Simulation summary

1. ordered Cd0.25Zn0.75Se in P3m1, trigonal: Stillinger-Weber (force field) shear modulus (Hill average) 29.36 GPa, Young's modulus (Hill average) 76.16 GPa, elastic constant C11 112.6 GPa, elastic constant C12 45.95 GPa, elastic constant C13 37.69 GPa, elastic constant C33 97.42 GPa
2. AuNi3Sn4 in C2/m, monoclinic: MACE-MPA-0 (machine-learned potential) shear modulus (Hill average) 37.27 GPa, Young's modulus (Hill average) 98.66 GPa
3. Bi5Sb3 in R3m: MACE-MPA-0 (machine-learned potential) shear modulus (Hill average) 10.78 GPa, Young's modulus (Hill average) 29.09 GPa, elastic constant C11 58.62 GPa, elastic constant C12 23.17 GPa, elastic constant C13 26.56 GPa, elastic constant C33 32.46 GPa
4. rock-salt SnTe in Fm-3m: DFT (LDA) shear modulus (Hill average) 32.84 GPa, Young's modulus (Hill average) 81.03 GPa, elastic constant C11 146.3 GPa, elastic constant C12 2.92 GPa, elastic constant C44 18.28 GPa, Poisson's ratio (Hill average) 0.234; vs expt.: shear modulus = 20.8 GPa (isotropic average of measured elastic constants), Young's modulus = 51.2 GPa (ultrasonic pulse echo), C11 = 112.5 GPa (298 K), C12 = 7.5 GPa (298 K), C44 = 11.72 GPa (298 K), Poisson's ratio = 0.3 (ultrasonic pulse echo)
5. OsTeSe in Pmn21: MACE-MPA-0 (machine-learned potential) shear modulus (Hill average) 75.77 GPa, Young's modulus (Hill average) 194.6 GPa, Poisson's ratio (Hill average) 0.284, longitudinal speed of sound in a polycrystal 4.919 km/s, transverse speed of sound in a polycrystal 2.700 km/s, elastic Debye temperature 324.1 K
6. ordered In0.5Ga0.5As in P3m1, trigonal: DFT (r2SCAN) shear modulus (Hill average) 34.67 GPa, Young's modulus (Hill average) 87.55 GPa, elastic constant C11 109.5 GPa, elastic constant C12 41.42 GPa, elastic constant C13 29.00 GPa, elastic constant C33 135.6 GPa
7. ordered Ge0.5SiSn0.5C in P3m1, trigonal: SevenNet-0 (machine-learned potential) shear modulus (Hill average) 45.56 GPa, Young's modulus (Hill average) 119.5 GPa, elastic constant C11 179.3 GPa, elastic constant C12 90.68 GPa, elastic constant C13 56.23 GPa, elastic constant C33 187.9 GPa
8. antiperovskite Sc3InC: DFT (PBEsol) shear modulus (Hill average) 87.78 GPa, Young's modulus (Hill average) 206.2 GPa, elastic constant C11 230.8 GPa, elastic constant C12 42.95 GPa, elastic constant C44 83.92 GPa, Poisson's ratio (Hill average) 0.174
9. Hg2ZnSe3 in C2, monoclinic: SevenNet-0+D3(BJ) (machine-learned potential) shear modulus (Hill average) 11.41 GPa, Young's modulus (Hill average) 30.59 GPa, Poisson's ratio (Hill average) 0.341, longitudinal speed of sound in a polycrystal 2.446 km/s, transverse speed of sound in a polycrystal 1.201 km/s, elastic Debye temperature 138.0 K
10. Li3SbS4 in P-43m, cubic: DFT (r2SCAN) shear modulus (Hill average) 6.01 GPa, Young's modulus (Hill average) 14.95 GPa, elastic constant C11 25.01 GPa, elastic constant C12 2.06 GPa, elastic constant C44 3.78 GPa
11. NbMo2 in P-3m1, trigonal: PET-OMat-S (machine-learned potential) shear modulus (Hill average) 82.12 GPa, Young's modulus (Hill average) 219.7 GPa, elastic constant C11 331.9 GPa, elastic constant C12 167.6 GPa, elastic constant C13 183.0 GPa, elastic constant C33 301.6 GPa
12. ordered Y3Sc0.5In0.5N4 in R-3m, rhombohedral: PET-OMat-S (machine-learned potential) shear modulus (Hill average) 104.5 GPa, Young's modulus (Hill average) 257.1 GPa, elastic constant C11 311.0 GPa, elastic constant C12 90.60 GPa, elastic constant C13 78.12 GPa, elastic constant C33 312.6 GPa